Simulation summary

Compound & Symmetry & Case & experiment & Method & Remark & Calculated band gap [eV] \\
\hline
α-TeO2 & P41212 & on the r2SCAN structure & optical gap = 3.75 eV (α) & B3LYP & - & 4.59 \\
rock-salt PbSe & Fm-3m & on the r2SCAN+rVV10 structure & band gap = 0.27 eV (cubic, 300 K) & DD-RSH-CAM & without spin–orbit coupling, which may invert its bands & 0.53 \\
rock-salt BaTe & Fm-3m & on the r2SCAN+rVV10 structure & - & mTASK & - & 3.42 \\
KYbSiS4 & P21 & on the r2SCAN structure & KYbSiS4 (monoclinic): band gap = 2.34 eV (single crystal) & HISS & - & 2.65 \\
ZrSeS & P3m1, No. 156 & structure relaxed with r2SCAN+rVV10 & ZrSeS (P-3m1): band gap = 1.46 eV (single crystal, n-type, approximate) & QSGW & - & 1.77 \\
KBaB5O9 & P2_1/c, No. 14 & structure from r2SCAN relaxation & - & PBE0 & - & 7.56 \\
Ba4Ge3S9Cl2 & P63 & on the r2SCAN+rVV10 structure & band gap = 2.91 eV (hexagonal) & an optimally tuned hybrid with spin-orbit coupling & - & 4.62 \\
Ag2GeS3 & Cmc2_1, No. 36 & - & band gap = 1.98 eV (optical absorption edge) & PBEsol & - & 0.40 \\